Computed values

r2SCAN predicts that tetragonal ZrTi₅V₂Mn₄C₂ in I4̄m2, no. 119 has a density of 5.67 g/cm³, an energy above competing phases of 36 meV/atom, a cohesive energy of 5.15 eV/atom and a states at Fermi level of 0.70 per eV per atom.
DFT (r2SCAN) gives SrNi2O4 in P-1 (start: r²SCAN) a band gap of the r2SCAN run from which G0W0 starts of 0.55 eV.
r2SCAN+rVV10 predicts that zinc-blende Ge₀.₅Si₀.₅ in F4̄3m, no. 216 has a net magnetic moment of 0.00 μB per atom.
r2SCAN gives orthorhombic TcMn₂B in Cmcm, no. 63 a formation energy of -0.28 eV per atom.
r2SCAN gives the monoclinic Cu₂ZnSiSeS₃ (111) surface in Cm, no. 8 a surface energy of 0.55 J/m².
r2SCAN predicts that tetragonal Pd₄S in P4̄2₁c, no. 114 has a shear modulus of 39 GPa and a Young's modulus of 108 GPa.
r2SCAN gives tetragonal Sr₂Cu₃Co₂N₃ in P4/nmm, no. 129 a calculated band gap of 0.00 eV.
r2SCAN+rVV10 predicts that rhombohedral SiB₂CS₂ in R3̄m, no. 166 has a bulk modulus of 73 GPa.
HSE06+D3 predicts that orthorhombic BN in Pbam, no. 55 has a volume of 5.9 Å³ per atom. Experiment gives BN (F-43m) a volume of 5.91 Å³/atom (diffraction).
r2SCAN+rVV10 gives monoclinic C₃Sb₅As in C2/m, no. 12 a net magnetic moment of 0.00 μB per atom.
r2SCAN+rVV10 gives P4O9 in P21/m a formation energy of -2.05 eV per atom.
r2SCAN predicts that orthorhombic MgTa₂N₄ in P2₁2₁2₁, no. 19 has a net magnetic moment of 0.00 μB per atom.
r2SCAN predicts that tetragonal La₂FeTiPN₃ in P4/nmm, no. 129 has a density of 6.08 g/cm³, an energy above competing phases of -63 meV/atom and a cohesive energy of 5.90 eV/atom.
r2SCAN+rVV10 predicts that monoclinic ScRuTe₃ in P2₁/m, no. 11 (spin polarisation off) has a formation energy of -0.76 eV per atom.
the learned potential PET-MAD, at its own relaxed structure and not DFT's gives LaBi in Fm-3m a volume in a learned potential, at its own relaxed structure of 36.84 Å³ per atom, a formation energy in a learned potential, at its own relaxed structures of -1.281 eV per atom and an energy above rivals in a learned potential, at its own relaxed structures of -195 meV per atom. In the lab, it shows a formation enthalpy of -53 kcal/mol (NaCl type).
r2SCAN gives Ni3Ga2As in Pmn21 a net magnetic moment of 0.00 μB per atom.
r2SCAN+rVV10 gives tetragonal PdZrF₈ in P4/mmm, no. 123 a formation energy of -2.44 eV per atom.
r2SCAN+U+rVV10 predicts that α-PbO2-type SnO₂ (spin polarisation off) has a volume of 11.8 Å³ per atom. Experiment gives SnO2 (P42/mnm) a volume of 11.91 Å³/atom (diffraction).
r2SCAN gives orthorhombic Co₃Cu₅ in Pmmm, no. 47 a density of 9.14 g/cm³, an energy above competing phases of 72 meV/atom, a cohesive energy of 4.13 eV/atom and a states at Fermi level of 0.49 per eV per atom.
r2SCAN gives the (101) surface of Sm4AsS3 in C2/m a work function of 2.43 eV.
r2SCAN+rVV10 gives monoclinic ZrTiWS₇ in Pm, no. 6 a volume of 19.9 Å³ per atom.
r2SCAN gives hexagonal ordered Zr₂.₅Ti₀.₅N in P6̄m2, no. 187 a formation energy of -0.94 eV per atom.
r2SCAN+U predicts that orthorhombic YCrO₃ in Pnma, no. 62 has a shear modulus of 106 GPa and a Young's modulus of 272 GPa.
r2SCAN predicts that CuIn2Ge2N5 in Cmc21 has a formation energy of -0.05 eV per atom.
r2SCAN+U predicts that Na4LiF5 in P3m1 has a volume of 11.9 Å³ per atom.
r2SCAN+rVV10 gives tetragonal MgSnO in P4/nmm, no. 129 a net magnetic moment of 0.00 μB per atom.
r2SCAN predicts that the orthorhombic P₃N₅ (210) surface in Pna2₁, no. 33 has a surface energy of 1.29 J/m².
r2SCAN+U gives tetragonal MnMoO₄ in P4̄2₁m, no. 113 a lead of the best altermagnetic order over the best other of -98.6 meV per magnetic atom.
GW (G0W0@HSE06) predicts that triclinic KGa₂Te₆Cl₉ in P1, no. 1 (start: HSE06) has a calculated band gap of 3.19 eV.
r2SCAN+rVV10 predicts that monoclinic Sc₂S₃ in P2₁/m, no. 11 has a density of 2.88 g/cm³ and a cohesive energy of 5.71 eV/atom. In the lab, Sc2S3 (Fddd) shows a density of 2.91 g/cm³ and a cohesive energy of 5.71 eV per atom (heats of formation).
r2SCAN gives orthorhombic TiMn₂Pd₂ in Immm, no. 71 a bulk modulus of 128 GPa.
r2SCAN predicts that tetragonal Au₂HfO₅ in I4₁/amd, no. 141 has a density of 11.25 g/cm³, an energy above competing phases of 286 meV/atom, a cohesive energy of 4.66 eV/atom and a states at Fermi level of 0.10 per eV per atom.